[PBEsol] Li2MnNb3O8 [R3m, rhombohedral]: total magnetic moment per atom = 0.15 μB per atom
[PBEsol] Ag2GeMgTe4 [I-4, tetragonal], -1.6% biaxial strain in the (001) plane: relative change in the (001) interplanar spacing = 2.208 %
[PBE] Mg5ZnO6 [C2/m], -0.75% biaxial strain in the (010) plane: V/N = 9.6 Å^3/atom
[PBEsol] C3Si2Zn2 [R3m, rhombohedral]: formation energy per atom = 0.44 eV atom⁻¹
[LDA (VWN)] Hf2N5Nb2Ti [Immm, orthorhombic], +0.75% biaxial strain in the (010) plane: theoretical bandgap energy = 0.00 eV
[r2SCAN] NbRuCoNi [Pmmm]: total magnetic moment per atom = 0.37 μB per atom
[PET-OMat-S (machine-learned potential)] AlB2-type B2Zr [P6/mmm, hexagonal]: V/N = 10.3 Å^3/atom [experiment: volume 10.18 Å³/atom (diffraction)]
[PET-OMAD-S (machine-learned potential)] InMg2O6V [Cc, monoclinic], +2% biaxial strain in the (001) plane: V/N = 12.1 Å^3/atom